Crystal  Symmetry  System  Functional  Remark  Result  experimental value
Ca2FeO3  No. 71  -  r²SCAN+rVV10  not the ground state  total magnetic moment per atom 0.00 μB/atom  -
PdNiAuSn  I-4m2  -  DFT-PBEsol  -  DOS near E_F (about ±0.2 eV) 0.570 states/eV per atom; mean Fermi speed 6.004 10⁵ m/s; isotropic shear modulus μ (Hill approximation) 22.13 GPa; VRH Young's modulus 63.62 GPa; C11 202.4 GPa; C12 136.6 GPa  -
Sr2P2O7  No. 12  -  BEEF-vdW  -  E_form -2.82 eV/atom  -
TaNb2Au3  No. 123  -  DFT-PBEsol  -  volumetric mass density 15.62 g/cm3; average nearest-neighbor distance ⟨d_NN⟩ 2.857 Å; cell parameter a 2.857 Å; c-axis length 12.47 Å; mean Au-site bond distance (CN = 12) 2.885 Å  -
Be2Zn3S4Se  No. 119  -  hybrid DFT (HSE06)  -  E_form -0.99 eV/atom  -
HfCo2Ag  No. 123  -  BEEF-vdW  -  total magnetic moment per atom 0.21 μB/atom  -
Zr3TaV4Ge4  No. 107  -  r²SCAN+D3(BJ)-ATM  -  V/N 16.2 Å³/atom  -
Nb2NiPt3  No. 5  -  DFT-PBEsol  -  calculated band gap 0.00 eV  -
CdSnPSb  No. 24  at the lattice parameters of CdSnAsSb  vdW-DF-C09  -  calculated band gap 0.00 eV  -
ordered Cd0.25Zn0.75Se  No. 160  -2.4% (11-20) biaxial strain  GW (G₀W₀@r²SCAN)  -  calculated band gap 2.03 eV  Cd0.25Zn0.75Se (alloy, F-43m): band gap = 2.46 eV (film, 15 K, photoluminescence)
Sc4AuAg3  No. 123  -  DFT-PBEsol  -  E_form -0.44 eV/atom  -
LaNiAl3  No. 107  -  hybrid DFT (HSE06)  -  DOS near E_F (about ±0.2 eV) 0.406 states/eV per atom  -
W3Ge5As  No. 5  -  HISS  -  DOS near E_F (about ±0.2 eV) 0.248 states/eV per atom  -
In2Ga2N3Sb  No. 160  at 4 gigapascals  r²SCAN+SOC  -  DOS near E_F (about ±0.2 eV) 0.110 states/eV per atom  -
ordered YNaSTe0.5Se0.5  No. 38  -  DFT (r2SCAN)  -  E_form -1.88 eV/atom  -
ZrNiCuAl  No. 164  -  DFT-PBEsol  -  ρ(300 K) 30.3 μΩ·cm  -